Crystal; Symmetry; Theory; Remark; Result; observed
Co7Pt2B; No. 63; r2SCAN meta-GGA; -; "largest atomic moment 2.05 μB; magnetisation 1.37 T; size of the spin polarisation at Fermi level 54 %; lead of parallel spins over the best other order 31 meV per magnetic atom"; -
Heusler Co2TiSn; Fm-3m; r2SCAN meta-GGA; -; "largest atomic moment 1.25 μB; magnetisation 0.42 T; size of the spin polarisation at Fermi level 100 %; lead of parallel spins over the best other order 122 meV per magnetic atom"; ordered moment 1.03 μB (for Co, Moment per Co), saturation moment per atom 0.4875 μB (L2_1 full Heusler)
KAgFeF6; No. 82; r2SCAN+U; the magnetic order is undecided; "largest atomic moment 3.96 μB; magnetisation 0.00 T; lead of parallel spins over the best other order 0.0 meV per magnetic atom"; -
FeGe2; C2/m; r2SCAN meta-GGA; -; "largest atomic moment 2.31 μB; magnetisation 0.00 T; size of the spin polarisation at Fermi level 0.00 %"; FeGe2 (I4/mcm): ordered moment 1.2 μB (for Fe)
Y2TaTe5; No. 2; r2SCAN+rVV10; -; "largest atomic moment 0.48 μB; magnetisation 0.00 T; size of the spin polarisation at Fermi level 0.00 %"; -
MnFeCo2Al3; No. 107; r2SCAN meta-GGA; -; "largest atomic moment 2.88 μB; magnetisation 0.00 T; size of the spin polarisation at Fermi level 0.00 %; lead of parallel spins over the best other order -20.8 meV per magnetic atom"; -
Nb2FeCo2Sb3; No. 160; r2SCAN meta-GGA; -; "largest atomic moment 2.87 μB; magnetisation 0.00 T; size of the spin polarisation at Fermi level 0.00 %; lead of parallel spins over the best other order -32 meV per magnetic atom"; -
Ba3RuO5; No. 71; r2SCAN meta-GGA; -; "largest atomic moment 1.11 μB; magnetisation 0.00 T; size of the spin polarisation at Fermi level 0.00 %; lead of parallel spins over the best other order -7 meV per magnetic atom"; -
Sc3MgSi; No. 14; r2SCAN meta-GGA; the magnetic order is undecided; "largest atomic moment 0.47 μB; magnetisation 0.08 T; size of the spin polarisation at Fermi level 4 %; lead of parallel spins over the best other order 0.0 meV per magnetic atom"; -
LaCo2AlO5; No. 85; r2SCAN+U; -; "largest atomic moment 2.45 μB; magnetisation 0.00 T; lead of parallel spins over the best other order -40 meV per magnetic atom"; -
LaVMn2; No. 129; r2SCAN meta-GGA; -; "largest atomic moment 3.95 μB; magnetisation 0.00 T; size of the spin polarisation at Fermi level 0.00 %"; -
PaCmFe4; P-3m1; r2SCAN meta-GGA; -; "largest atomic moment 7.15 μB; magnetisation 0.09 T; size of the spin polarisation at Fermi level 37 %; lead of parallel spins over the best other order -58 meV per magnetic atom"; -